Computed values

RbTiPO5 [Pna21], at 5 GPa by r²SCAN -> cell volume per atom 13.3 A^3/atom; vs measured: RbTiPO5 (Pna21) at ambient pressure: volume 14.00 Å³/atom (diffraction)
Nb3MoRu2 [P4/mmm], +1.5% uniaxial strain along [001], other dimensions held by GGA-PBEsol (remark: doubtful: the k-mesh, or the interpolation on it, may be too coarse) -> electronic DOS in a window of about ±0.2 eV centered on the Fermi energy 0.798 states/eV per atom
Na3Mn2BiO6 [C2], +2.25% biaxial strain in the (001) plane, other dimensions held by r²SCAN -> electron effective mass m* 1.68 mₑ
BaSrHgGe [F-43m] by r²SCAN -> longitudinal wave velocity of the polycrystalline aggregate 3.153 km/s, v_t (polycrystal) 1.865 km/s, elastic Debye temperature θ_D 193.5 K
Ag2Al3 [I4/mmm] by r²SCAN -> cell volume per atom 16.4 A^3/atom
Sc3CoPt2 [P4/mmm] by GGA-PBEsol -> a 3.223 angstrom, lattice parameter c 9.519 angstrom, ρ_calc 9.808 g/cm^3, average nearest-neighbour interatomic distance 2.762 angstrom, shortest bond length from Co to its first coordination sphere 2.726 angstrom, longest center-to-vertex distance in the Co coordination polyhedron 2.726 angstrom
MnCo2Ni8 [C2/m] by MACE-MPA-0 (machine-learned potential) -> shear modulus (VRH average) 97.30 GPa, VRH Young's modulus 250.0 GPa, Poisson's ratio from the Hill-averaged bulk and shear moduli 0.285, longitudinal wave velocity of the polycrystalline aggregate 6.092 km/s, v_t (polycrystal) 3.343 km/s, elastic Debye temperature θ_D 496.9 K
delafossite YCuO2 [R-3m], +2% biaxial strain in the (0001) plane by vdW-DF2 -> calculated VBM–CBM gap 2.87 eV; vs measured: unstrained YCuO2 (phase not stated): optical gap 3.5 eV
rock salt indium nitride [Fm-3m] by WC -> electronic DOS in a window of about ±0.2 eV centered on the Fermi energy 0.027 states/eV per atom
KAlSeS [P-1], P-1 order with 71% unlike pairs by HSE06 -> calculated VBM–CBM gap 4.09 eV
GdCuF6 [R-3m] by HSE06+BSE (remark: doubtful) -> electron–hole binding energy of the lowest direct excitonic state 2.516 eV, energy of the first bright exciton 2.649 eV
YLu2Au3 [P4/mmm] by SevenNet-l3i5 (machine-learned potential) -> ΔE_f -0.89 eV per atom
MgSn5O6 [P4mm], +2% biaxial strain in the (001) plane by r²SCAN+D3(BJ) -> a 3.896 angstrom, lattice parameter c 13.95 angstrom, ρ_calc 5.596 g/cm^3, average nearest-neighbour interatomic distance 2.176 angstrom, shortest bond length from Mg to its first coordination sphere 1.986 angstrom, longest center-to-vertex distance in the Mg coordination polyhedron 1.986 angstrom
Si5Ge4Sn [Imm2] by HSE06 -> longest center-to-vertex distance in the Ge coordination polyhedron 2.578 angstrom
La2Cu3ZnSn4 [P-4m2], -0.75% biaxial strain in the (001) plane by r²SCAN -> cell volume per atom 21.7 A^3/atom
Al7P3As3Sb [Imm2] by GGA-PBEsol -> calculated VBM–CBM gap 0.72 eV